DFT results

When Ir$_{7}$Ni$_{2}$CoFe$_{2}$ (space group Cmmm) ((1,1) superlattice) is calculated with MACE-MPA-0 (machine-learned potential), the Debye temperature Θ$_{D}$ from the average sound velocity is 411.5 K.
When SrMg2SnGe (space group I4mm) (3 + 3 superlattice) is calculated with PET-OMat-S (machine-learned potential), the enthalpy of formation is -0.4 eV/atom.
When A15 IrV$_{3}$ (space group Pm$\bar{3}$n) is calculated with DFT-PBEsol, the enthalpy of formation is -0.5 eV/atom.
When ordered HfZr$_{0.5}$Ti$_{0.5}$N (space group Pm) ((1,1) superlattice) is calculated with SG4 (remark: doubtful: it includes the strain energy of another functional's geometry), the enthalpy of formation is -1.3 eV/atom.
We ran DFT-PBEsol on ordered LaYMgAl$_{0.5}$Ga$_{0.5}$ (space group P4mm) ((1,1) superlattice) and found that its near-Fermi-level density of states (DOS, window half-width ≈ 0.4 eV) is 0.799 states/eV per atom.
We ran DFT-r2SCAN on Al$_{2}$BiGaO$_{6}$ (space group R3) ((1,1) superlattice) and found that its average electron effective mass is 0.60 m₀.
We ran DFT-r2SCAN on Ru4SiGe (space group Pmc21) (1 + 1 superlattice) and found that its theoretical density is 10.45 g/cc, its avg. NN distance r$_{NN}$ is 2.464 Å, its unit-cell parameter a is 4.053 Å, its unit-cell parameter b is 7.453 Å, its c is 5.312 Å and its average bond length from Si to its 10 closest atoms is 2.595 Å.
We ran MS0 on SnInAu$_{2}$ (space group P$\bar{6}$m2) ((1,1) superlattice) and found that its near-Fermi-level density of states (DOS, window half-width ≈ 0.4 eV) is 0.314 states/eV per atom.
We ran DFT-PBEsol on IrAgCo$_{6}$Ta$_{2}$Nb$_{2}$ (space group R3m) ((2,2) superlattice) and found that its near-Fermi-level density of states (DOS, window half-width ≈ 0.4 eV) is 1.405 states/eV per atom, its spin polarization ratio near the Fermi energy is -6.67 % and its largest on-site spin moment is 0.746 μB.
We ran MACE-MPA-0+D3(BJ) (machine-learned potential) on CsGdSe2 (space group R-3m) and found that its elastic stiffness constant C$_{44}$ is 24.10 GPa, its highest Gamma-point phonon wavenumber of the calculated cell is 167.5 1/cm, its Hill-averaged Poisson ratio is 0.237, its polycrystalline longitudinal sound velocity is 3.420 km s⁻¹, its S-wave velocity of the polycrystalline material is 2.008 km s⁻¹ and its Debye temperature Θ$_{D}$ from the average sound velocity is 207.5 K.
We ran MACE-MPA-0 (machine-learned potential) on cubic perovskite NbSrO$_{3}$ and found that its mean atomic volume is 14 Å^3/atom. As measured, NbSrO3 (Pnma) has a volume of 13.07 Å³/atom (diffraction).
When Mn$_{2}$WVTa$_{4}$ (space group P4/mmm) ((1,1) superlattice) is calculated with SevenNet-0 (machine-learned potential), the compression modulus is 226 GPa.
When MgPb2SnSe2S2 (space group P21/m) (2 + 2 superlattice) is calculated with DFT-r2SCAN, the average electron effective mass is 0.26 m₀.
When Pb$_{2}$MgCaBa$_{2}$ (space group P2$_{1}$/c) ((2,2) superlattice) is calculated with DFT-r2SCAN, the average bond length from Ca to its 4 closest atoms is 3.250 Å and the average bond length from Mg to its 4 closest atoms is 3.170 Å.
We ran DFT-r2SCAN on NaCuMnTeSe (space group P3m1) (3 + 3 superlattice) and found that its theoretical bandgap energy is 0.4 eV.
When ordered Sn$_{0.5}$Ge$_{0.5}$Se$_{2}$ (space group P222$_{1}$) ((2,2) superlattice) is calculated with DFT-HSE06, the median of the energy distribution of optical transitions is 5.581 eV.